Q: What does r2SCAN+D3(BJ) give for InGa2AlO6 (space group R3) (+1% biaxial strain in the (0001) plane, other dimensions held)?
A: The computed band-gap energy is 2.87 eV.

Q: What does PBE give for GaAlNAs (space group Pmm2, #25) (in the unit cell of GaAlNP)?
A: The computed band-gap energy is 0.00 eV.

Q: What does PET-OMAD-S (machine-learned potential) give for γ-Zn3P2O8 (space group P2_1/c, #14) (uniaxial strain ∥ [010]: +1%)?
A: The E_strained − E_unstrained is 0.184 meV per atom and the uniaxial stress (tension positive) is 0.481 GPa.

Task: estimate the optB88-vdW result for a sheet of Sn2SSe (remark: doubtful: the k-points may have missed a band edge, or a crossing of bands).
Answer: EA 3.42 eV

Task: estimate the r2SCAN+D3(BJ) result for Nb2WMoS8 (space group Pmm2, #25).
Answer: ΔHf -1.15 eV atom⁻¹

In the lab, LiNbO3 (R3c) shows a = 5.149, c = 13.862 Å (ferroelectric rhombohedral, hexagonal setting, X-ray powder diffraction) and a density of 4.64 g/cm³ (trigonal, X-ray density).
Q: What does PBE give for trigonal LN?
A: The lattice constant a is 5.186 Å, the c lattice constant is 14.00 Å, the ρ is 4.517 g/cm3, the mean nearest-neighbour distance is 1.924 Å, the minimum first-shell coordination distance d_min of Li is 2.081 Å and the maximum first-shell bond length around lithium is 2.264 Å.

Task: estimate the LDA (VWN) result for rock-salt VC (space group Fm-3m) (-1% biaxial strain in the (001) plane).
Answer: D(E) averaged from about 0.2 eV below to about 0.2 eV above EF 0.554 states/eV per atom and ⟨vF⟩ 4.740 10⁵ m/s

Task: estimate the PBE result for Hf2ZrTiN4 (space group Pmm2, #25) (biaxial ε∥ = -2%, (001) plane).
Answer: D(E) averaged from about 0.2 eV below to about 0.2 eV above EF 0.350 states/eV per atom, E_strained − E_unstrained 15.59 meV per atom and ⟨σ∥⟩ (tension positive) -11.08 GPa

Experiment gives FeCO3 (R-3c) a volume of 9.75 Å³/atom (diffraction).
Q: What does PBEsol give for siderite (FeCO3) (space group R-3c) (spins alternating (10-10) planes)?
A: The average volume per atom is 9.4 Å³ per atom.

Q: What does SCAN give for SnGe2Si3N8 (space group Pm, #6)?
A: The computed band-gap energy is 3.03 eV.

Task: estimate the r2SCAN result for Cs4CdPb3Br12 (space group Im-3m) (+2.4% biaxial strain in the (001) plane) (remark: doubtful).
Answer: directional harmonic mean hole mass ⟨1/mh*⟩⁻¹ 0.335 m_0

Q: What does LDA give for BaSnBr4 (space group P4/nmm, #129) (in the unit cell of PbSnBr4)?
A: The CBM effective mass is 0.55 m_0.

Q: What does PET-OMAD-S (machine-learned potential) give for InAl2As3 (space group P3m1, #156)?
A: The Hill shear modulus is 30.44 GPa, the VRH Young's modulus is 78.51 GPa, the C11 is 108.5 GPa, the C12 is 41.59 GPa, the C13 is 34.56 GPa and the C33 is 121.4 GPa.

Q: What does LDA give for α-germanium(IV) nitride?
A: The computed Eg^dir is 2.515 eV.

Experiment gives unstrained HfS2 (P-3m1) a highest zone-centre phonon of 338 cm⁻¹ (Raman at room temperature).
Task: estimate the MACE-MPA-0+D3(BJ) (machine-learned potential) result for CdI2-type hafnium disulphide (biaxial ε∥ = +3%, (0001) plane) (remark: without LO-TO splitting).
Answer: top zone-centre optical mode 316 cm^-1

Q: What does PBEsol give for LaYTi2S6 (space group Fm-3m, #225)?
A: The ΔHf is -1.53 eV atom⁻¹.

Q: What does GFN1-xTB (tight binding) give for Si4Ge3C (space group P-43m, #215)?
A: The Hill shear modulus is 46.67 GPa, the VRH Young's modulus is 121.1 GPa, the C11 is 144.1 GPa, the C12 is 77.21 GPa and the C44 is 58.33 GPa.

Q: What does PBEsol+D3(BJ) give for Rb4Si2GeCS2 (space group Cm) (+1.6% uniaxial strain along [100])?
A: The average volume per atom is 25.8 Å³ per atom.

Q: What does r2SCAN+rVV10 give for Re2S4Cl5 (space group P1)?
A: The ΔHf is -0.56 eV atom⁻¹.

Q: What does r2SCAN give for B2 MgLa?
A: The D(E) averaged from about 0.2 eV below to about 0.2 eV above EF is 1.033 states/eV per atom and the ⟨vF⟩ is 3.519 10⁵ m/s.

Task: estimate the PBE result for Sr2ZrHfO6 (space group P4/mmm).
Answer: ΔHf -3.32 eV atom⁻¹

Task: estimate the r2SCAN result for Mg4ZrSnO8 (space group P2/m, #10) (biaxial ε∥ = +4.5%, (001) plane).
Answer: computed Eg^dir 3.715 eV

Q: What does PBE give for LiAu2Sb2 (space group I4/mmm)?
A: The D(E) averaged from about 0.2 eV below to about 0.2 eV above EF is 0.281 states/eV per atom.

Experiment gives MgO (Fm-3m) a highest zone-centre phonon of 396 cm⁻¹ (rocksalt, single crystal, 300 K, infrared spectroscopic ellipsometry).
Q: What does PBE give for rocksalt magnesia (remark: without LO-TO splitting)?
A: The top zone-centre optical mode is 373 cm^-1.